cobalt nickel beryllium germanide Co2Ni2Be3Ge [R-3m] by r2SCAN -> volume 9 Å³/atom
La-Zn-Ga compound LaZn2Ga2 [I4/mmm] by r2SCAN -> volume 20 Å³/atom
ruthenium hydride Ru2H [P-31m] by r2SCAN -> volume 10 Å³/atom
zirconium cobalt boride ZrCo3B2 [P6/mmm] by PBEsol -> volume 10 Å³/atom; vs experimental value: volume 10.39 Å³/atom (diffraction)
CsVWO6 [Cm] by r2SCAN -> volume 16 Å³/atom
Li2LaCu2Si2 [R-3m] by r2SCAN -> volume 17 Å³/atom
YThCCl2 [P3m1] by r²SCAN+rVV10 -> volume 23 Å³/atom
cesium hydrosulfide [P4mm] by r2SCAN -> volume 27 Å³/atom